Computed values

Compound; Space group; Case; Theory; Result; experiment
SiC; Imm2; +2.25% biaxial strain in the (010) plane; DFT (PBEsol); "unit-cell parameter a 3.154 Å; length of lattice vector b 9.274 Å; length of lattice vector c 4.602 Å; crystal density 2.967 g/cm3; average nearest-neighbor distance ⟨dNN⟩ 1.766 Å; shortest Si nearest-neighbour distance 1.933 Å"; unstrained SiC (alpha, wurtzite, P63mc): density = 3.21 g/cm³ (300 K)
CaPtIn2 intermetallic; Cmcm, #63; -; DFT (r2SCAN); "unit-cell parameter a 4.427 Å; length of lattice vector b 10.49 Å; length of lattice vector c 7.815 Å; crystal density 8.507 g/cm3; average nearest-neighbor distance ⟨dNN⟩ 2.822 Å; average bond length from Pt to its 9 closest atoms 2.898 Å"; a = 4.396, b = 10.438, c = 7.812 Å (single crystal, single-crystal X-ray diffraction, on the paper's own axes)
titanium tantalum silicide (TiTa3Si2); Fmm2, #42; under biaxial strain of +1% in the (001) plane; DFT (r2SCAN); "unit-cell parameter a 5.065 Å; length of lattice vector b 8.817 Å; length of lattice vector c 8.630 Å; crystal density 11.15 g/cm3; average nearest-neighbor distance ⟨dNN⟩ 2.601 Å; shortest Ti nearest-neighbour distance 2.643 Å"; -
C16 NiZr2; I4/mcm, #140; +0.75% [110] uniaxial strain; DFT (r2SCAN); "unit-cell parameter a 6.476 Å; length of lattice vector c 5.237 Å; crystal density 7.293 g/cm3; average nearest-neighbor distance ⟨dNN⟩ 2.708 Å; shortest Zr nearest-neighbour distance 2.742 Å; maximum first-shell Zr–neighbour separation r_max 3.445 Å"; "unstrained NiZr2 (I4/mcm): density = 7.234 g/cm³ (single crystal, 293 K); unstrained NiZr2 (I4/mcm): a = 6.477, c = 5.241 Å"
B5N4P; I-4m2, #119; -; DFT (r2SCAN); "unit-cell parameter a 2.689 Å; length of lattice vector c 19.11 Å; crystal density 3.389 g/cm3; average nearest-neighbor distance ⟨dNN⟩ 1.630 Å"; -
sodium calcium iridium hydride (NaCaIrH6); F-43m, #216; -; DFT (r2SCAN); "unit-cell parameter a 7.175 Å; crystal density 4.700 g/cm3; average nearest-neighbor distance ⟨dNN⟩ 1.861 Å"; a = 7.23 Å (powder diffraction)
In7P2As3Sb2; R3m, #160; -; DFT (r2SCAN); "unit-cell parameter a 4.367 Å; length of lattice vector c 75.10 Å; crystal density 5.357 g/cm3; average nearest-neighbor distance ⟨dNN⟩ 2.636 Å"; -
Y2PdAg intermetallic; P4/mmm, #123; -; DFT (r2SCAN); "unit-cell parameter a 3.547 Å; length of lattice vector c 7.191 Å; crystal density 7.198 g/cm3; average nearest-neighbor distance ⟨dNN⟩ 3.059 Å; shortest Ag nearest-neighbour distance 3.142 Å; maximum first-shell Ag–neighbour separation r_max 3.596 Å"; -
Zr3SSeTe4; P3m1, #156; under biaxial strain of +2% in the (0001) plane; r2SCAN+rVV10; "unit-cell parameter a 3.976 Å; length of lattice vector c 19.42 Å; crystal density 5.589 g/cm3; average nearest-neighbor distance ⟨dNN⟩ 2.797 Å; shortest S nearest-neighbour distance 2.593 Å; maximum first-shell S–neighbour separation r_max 2.593 Å"; -
TiRh2 intermetallic; Cmmm, #65; under biaxial strain of +0.5% in the (001) plane; DFT (r2SCAN); "unit-cell parameter a 3.863 Å; length of lattice vector b 11.98 Å; length of lattice vector c 3.708 Å; crystal density 9.822 g/cm3; average nearest-neighbor distance ⟨dNN⟩ 2.640 Å; shortest Rh nearest-neighbour distance 2.605 Å"; -
indium aluminum phosphide (InAl2P3); I-4m2, #119; under biaxial strain of +1% in the (001) plane; DFT (r2SCAN); "unit-cell parameter a 4.004 Å; length of lattice vector c 16.68 Å; crystal density 3.249 g/cm3; average nearest-neighbor distance ⟨dNN⟩ 2.412 Å; shortest Al nearest-neighbour distance 2.385 Å; maximum first-shell Al–neighbour separation r_max 2.398 Å"; -
ordered CdS0.2Te0.8; R3m, #160; -; hybrid DFT (HSE06); "unit-cell parameter a 4.545 Å; length of lattice vector c 55.75 Å; crystal density 5.516 g/cm3; average nearest-neighbor distance ⟨dNN⟩ 2.750 Å"; -